DFT results

C7 Ta5 Zr2 (C2/m) was studied in PBEsol, where its density of states within about 0.4 eV of the Fermi level equals 0.295 states/eV per atom, its shear modulus (Hill average) equals 219.2 GPa and its Young's modulus (Hill average) equals 533.0 GPa. Within PBE, Cd1 Mg1 Se4 Zn2 (P-42m) (+2.4% biaxial strain in the (110) plane, other dimensions held) (remark: without LO-TO splitting) is found to have a highest zone-center phonon frequency of 261 cm⁻¹. Al2 Sn1 Zr1 (Pmm2) was studied in r²SCAN+rVV10 (remark: doubtful), where its mean Fermi velocity equals 5.079 10⁵ m/s. Ni1 O4 P1 Tl1 (C2/c) was studied in r2SCAN, where its largest spin moment on one atom equals 1.680 μB. C2 Li4 N3 P1 (Amm2) (+2.4% uniaxial strain along [001], other dimensions held) was studied in PBEsol, where its energy relative to the unstrained cell equals 1.701 meV/atom and its uniaxial stress, positive in tension equals 1.877 GPa. Within MACE-MPA-0 (machine-learned potential), TiHf3C3N (R3m) (-0.5% biaxial strain in the (0001) plane) is found to have a volume of 11.8 Å³ per atom. B1 In1 N1 P1 (P3m1) was studied in revTPSS (remark: doubtful: it includes the strain energy of another functional's geometry), where its formation energy equals 0.28 eV per atom. Ni1 O1 (R-3m) (-2.4% biaxial strain in the (11-20) plane) was studied in WC, where its net magnetic moment equals 0.00 μB per atom. Within PET-OMAD-S (machine-learned potential), Cd1 Hg1 Se2 (P-4m2) (-0.5% biaxial strain in the (001) plane) is found to have a volume of 28.4 Å³ per atom. Within SevenNet-0 (machine-learned potential), O6 Sb1 Sn2 Ta1 (I4/m) is found to have a volume of 14.7 Å³ per atom. AuIn2 (Fm-3m) was studied in PBEsol, where its volume equals 23.3 Å³ per atom. Experiment gives it a volume of 22.91 Å³/atom (diffraction). Within PBE, Al1 Lu1 Se8 Ta2 (Cm) (on the lattice of LuScTa2Se8) is found to have a mean distance to the nearest neighbour of 2.477 Å and a mean distance from the Al site to its 5 nearest neighbours of 2.522 Å. face-centered cubic Zr was studied in LDA, where its bulk modulus equals 101 GPa. Experimentally, Zr (P63/mmc) has a bulk modulus of 91.1 GPa. F1 N1 Zr1 (F-43m) (+1% uniaxial strain along [001], other dimensions held) was studied in GW (G0W0@PBE), where its calculated band gap equals 4.33 eV. Within HSE03, Ge7 Si5 (Cm) (remark: doubtful: the step to a band edge, which was taken from another method's bands, may not hold here) is found to have a calculated band gap of 0.66 eV. Mo2 Re1 S8 Ti1 (P3m1) was studied in LDA (remark: doubtful: it includes the strain energy of another functional's geometry), where its formation energy equals -1.16 eV per atom. Within PBE, scheelite-type ZrSiO₄ is found to have a lattice constant a of 4.772 Å, a lattice constant c of 10.62 Å, a density of 5.035 g/cm³, a mean distance to the nearest neighbour of 1.748 Å, a shortest distance from O to its first shell of neighbours of 1.666 Å and a longest distance from O to its first shell of neighbours of 1.666 Å. As measured, it has a = 4.73, c = 10.48 Å (scheelite type) and a density of 5.16 g/cm³ (reidite, scheelite type). Within PBEsol, PbVN2 (R-3m) is found to have a mean Fermi velocity of 4.500 10⁵ m/s. Within MACE-MPA-0 (machine-learned potential), O5 Re1 Sc2 (P4/n) (remark: doubtful: the cell is unstable against strain in DFT) is found to have a bulk modulus of 123 GPa. Within PBEsol, S5 Ta1 V1 (I4mm) (at 4.5 GPa) is found to have a density of states within about 0.2 eV of the Fermi level of 0.520 states/eV per atom. Al3 Ga1 N6 Y2 (P3m1) was studied in PET-OMAD-S+D3(BJ) (machine-learned potential), where its lowest optical phonon at the zone centre (negative if imaginary) equals 77.17 cm⁻¹. Within rev-vdW-DF2, Ge2 S5 Sb1 Sc1 (P3m1) (-2% biaxial strain in the (0001) plane) is found to have a lattice constant a of 3.732 Å, a lattice constant c of 15.52 Å, a density of 4.189 g/cm³, a mean distance to the nearest neighbour of 2.607 Å, a shortest distance from S to its first shell of neighbours of 2.496 Å and a longest distance from S to its first shell of neighbours of 2.925 Å. O6 Si2 Zr1 (C222) (-4.5% biaxial strain in the (100) plane, other dimensions held) was studied in HSE06@PBE, where its calculated band gap equals 6.69 eV. warwickite Fe2BO4 (Pnma) was studied in r2SCAN, where its largest spin moment on one atom equals 3.980 μB. Within PBEsol, Co1 Cu2 Ni2 (R3m) (-1.5% biaxial strain in the (0001) plane) is found to have a lattice constant a of 2.430 Å, a lattice constant c of 30.79 Å, a density of 9.601 g/cm³, a mean distance to the nearest neighbour of 2.426 Å, a shortest distance from Cu to its first shell of neighbours of 2.430 Å and a longest distance from Cu to its first shell of neighbours of 2.522 Å. Within LDA, Hg1 O4 S1 (F-43m) is found to have a calculated smallest direct gap of 2.421 eV. Al6P5As (P3m1) (at 2 GPa) was studied in PBEsol+D3, where its calculated smallest direct gap equals 2.086 eV. FePt2Ni4 (R-3m) (-2.4% biaxial strain in the (0001) plane, other dimensions held) was studied in PBE, where its density of states within about 0.2 eV of the Fermi level equals 1.295 states/eV per atom, its spin polarisation near the Fermi level equals -70.97 %, its largest spin moment on one atom equals 2.824 μB, its energy relative to the unstrained cell equals 24.66 meV/atom and its mean in-plane stress, positive in tension equals -14.01 GPa. double perovskite MgPb₂TeO₆ (Fm-3m) was studied in PBEsol, where its volume equals 12.7 Å³ per atom. Measurements on MgPb2TeO6 (Fm-3m) find a volume of 12.79 Å³/atom (diffraction). Within rev-vdW-DF2, cubic perovskite SrTiO₃ (+1.5% uniaxial strain along [111]) (remark: without LO-TO splitting) is found to have a highest zone-center phonon frequency of 509 cm⁻¹. In experiments on unstrained SrTiO3 (cubic perovskite, Pm-3m), the highest zone-centre phonon is 544 cm⁻¹ (single crystal, 300 K, infrared ellipsometry). Within rVV10, Lu3 N1 Sc1 (Pm-3m) (at 1.5 GPa) is found to have a calculated band gap of 0.00 eV. Mo2 Nb1 S8 W1 (Pmm2) (+1.5% shear strain between [100] and [001]) was studied in r²SCAN+D3(BJ), where its density of states within about 0.4 eV of the Fermi level equals 0.269 states/eV per atom, its energy relative to the unstrained cell equals 1.032 meV/atom and its shear stress equals 1.231 GPa.